Calculated properties

- rutile germania (space group #136), +2% uniaxial strain along [001]: PET-OMat-S (machine-learned potential) average volume per atom 9.8 Å³/atom [expt.: unstrained GeO2 (P42/mnm): volume 9.21 Å³/atom (diffraction)]
- ilmenite nickel(II) titanate, -0.5% uniaxial strain along [0001]: HSE06 (remark: not the ground state) average volume per atom 10.0 Å³/atom [expt.: unstrained NiTiO3 (R-3): volume 10.08 Å³/atom (diffraction)]
- aluminium phosphide (space group #136): PET-OMat-S (machine-learned potential) average volume per atom 21.9 Å³/atom
- Sn5PbTe6 (space group #162): PBEsol average volume per atom 32.0 Å³/atom
- InAlPSb (space group #25), -1% biaxial strain in the (001) plane: r2SCAN average volume per atom 27.0 Å³/atom
- Ag (space group Fm-3m), -2% uniaxial strain along [110]: r2SCAN average volume per atom 17.2 Å³/atom [expt.: unstrained Ag (Fm-3m): volume 17.06 Å³/atom (diffraction)]
- Ti2V3Ni (space group #166): PBEsol average volume per atom 13.8 Å³/atom
- ZrSSe (space group #156): optB88-vdW average volume per atom 24.2 Å³/atom
- Nb2MoRu (space group #225): rSCAN average volume per atom 16.2 Å³/atom
- GaAl3As3Sb (space group R3m): GFN1-xTB (tight binding) average volume per atom 23.1 Å³/atom
- NaBrF2 (space group #194): r2SCAN average volume per atom 18.1 Å³/atom
- InGa2BP4 (space group #6): HISS average volume per atom 18.9 Å³/atom
- Zr4PtNi (space group #123): HISS average volume per atom 19.2 Å³/atom
- MgCdGe2As4 (space group #82), +1% uniaxial strain along [100]: PBEsol average volume per atom 24.8 Å³/atom
- Cu2NiSnO4 (space group #10): r2SCAN average volume per atom 12.1 Å³/atom
- Si7C (space group Amm2): vdW-DF-cx average volume per atom 17.7 Å³/atom